As measured, Ge0.25Si0.75 (diamond-type random alloy, Fd-3m) has a highest zone-centre phonon of 502 cm⁻¹ (film, 300 K, Raman scattering).
Q: What does PBE give for ordered Ge0.25Si0.75 (space group P2/m) (-0.5% [100] uniaxial strain) (remark: without LO-TO splitting)?
A: The highest Γ-point phonon frequency is 489 cm-1.

Q: What does LDA give for Ti2AgIn (space group P4mm) (+2% uniaxial strain along [100]) (remark: without LO-TO splitting)?
A: The highest Γ-point phonon frequency is 274 cm-1.

Q: What does PBEsol give for Hf2GeSiS2 (space group P-4m2) (remark: without LO-TO splitting)?
A: The highest Γ-point phonon frequency is 329 cm-1.

Q: What does MACE-MPA-0+D3(BJ) (machine-learned potential) give for HfPtSe4 (space group P2/m) (remark: without LO-TO splitting)?
A: The highest Γ-point phonon frequency is 206 cm-1.